compound & symmetry & case & method & volume [Å³ per atom] & measured \\
\hline
SnNb2S6 & P-3m1 & - & r2SCAN+rVV10 & 20.7 & - \\
W2MoO9 & Cmmm & -4.5% biaxial strain in the (001) plane & PET-OMat-S (machine-learned potential) & 14.2 & - \\
GeBi2S2Te2 & Imm2 & at 3 GPa & DFT-PBE & 28.5 & - \\
rhombohedral In$_{2}$LaN$_{5}$Sc$_{2}$ & R3m & - & PET-OMAD-S+D3(BJ) (machine-learned potential) & 12.6 & - \\
NaCl-type LaP & - & +2.4% biaxial strain in the (001) plane & DFT-PBE & 28.8 & unstrained LaP (Fm-3m): volume 27.18 Å³/atom (diffraction) \\
B4 MgS & - & - & DFT-PBE & 23.0 & MgS (Fm-3m): volume 17.61 Å³/atom (diffraction) \\
MnS2 & Pnnm & +0.75% uniaxial strain along [100] & DFT-PBEsol & 13.5 & unstrained MnS2 (Pa-3): volume 18.76 Å³/atom (diffraction) \\
YScN2 & P4/mmm & +1.6% uniaxial strain along [110] & DFT-PBE & 13.3 & - \\
monoclinic ordered Sn$_{0.75}$Ge$_{0.25}$O & Cm & - & rev-vdW-DF2 & 17.2 & - \\
cubic Se$_{2}$Zr & Fm$\bar{3}$m & - & DFT-PBEsol & 23.0 & - \\
orthorhombic RhRu$_{2}$ & Cmcm & -3% biaxial strain in the (100) plane & PET-OMAD-S (machine-learned potential) & 12.9 & - \\
B2 AlIr & - & - & optB88-vdW & 13.9 & - \\
hexagonal MnNiGe & P63/mmc & -3% biaxial strain in the (0001) plane & DFT-PBE & 12.1 & - \\
YAl3O6 & R3 & +1.6% uniaxial strain along [0001] & DFT-PBEsol & 9.7 & - \\
orthorhombic ordered In$_{0.4}$Ga$_{0.6}$P$_{0.8}$As$_{0.2}$ & Imm2 & +0.8% biaxial strain in the (010) plane & PET-OMat-S+D3(BJ) (machine-learned potential) & 23.1 & - \\
cubic AlGe$_{2}$O$_{6}$Ta & Fm$\bar{3}$m & at 5 GPa & PET-OMat-S (machine-learned potential) & 11.3 & - \\